Computed values

Al3Rh (Pnma) by optPBE-vdW -> volume 16 Å³/atom
chalcopyrite ZnSiAs2 (I-42d), germanium atom occupying a silicon lattice site, sublattice concentration 1/8 by DD-RSH-CAM -> theoretical widest gap near the Fermi level 1.663 eV, theoretical gap between filled and empty levels 1.663 eV [experiment: undoped ZnSiAs2 (I-42d): band gap = 1.7 eV]
Ga6CrLa2 (Fm-3m), (1 1 0) surface plane, 12.6-Å-thick slab by r²SCAN (remark: not the ground state) -> theoretical band gap 0.0 eV
Sr4SiGeO8 (Cmmm) by AM05 (remark: doubtful) -> hole mass (harmonic mean over directions) 1.376 m_e